Computed values

Task: estimate the DFT-PBE result for K2NiF4-type strontium orthostannate (I4/mmm).
Answer: computed band gap 2.91 eV
Experimentally, Sr2SnO4 (Cmce) has an optical gap of 4.6 eV (roughly, at an unstated temperature, by optical absorption).

Q: What does DFT-PBEsol give for a sheet of InS (+1.5% uniaxial strain along a shortest lattice vector)?
A: The wavenumber of the lowest-lying optical phonon at the Brillouin zone centre (negative if imaginary) is 43.77 cm^-1.

Q: What does rSCAN give for InAlBi2 (P-4m2) (+2.4% equibiaxial strain in (001), other strain components zero)?
A: The ΔE vs. the undeformed cell is 10.37 meV/atom and the ⟨σ_∥⟩ (tension positive) is 1.865 GPa.

Task: estimate the DFT-r2SCAN result for CdZnSi2O6 (R3) (remark: doubtful).
Answer: harmonic mean of the directional hole effective masses 2.141 m_0

Q: What does PBE0 give for In2GaP3 (Cm) (ordered P1 structure)?
A: The computed band gap is 2.40 eV.

Task: estimate the DFT-PBE result for GdScIr4 (F-43m).
Answer: magnetization M 1.17 Bohr magnetons per atom

Q: What does PBE+D3(BJ) give for WMoO4 (P-6m2)?
A: The bulk modulus K is 107 GPa.

Task: estimate the PET-OMat-S (machine-learned potential) result for NbWTaSi6 (I4mm) (remark: without LO-TO splitting).
Answer: top zone-centre optical mode 402 cm^-1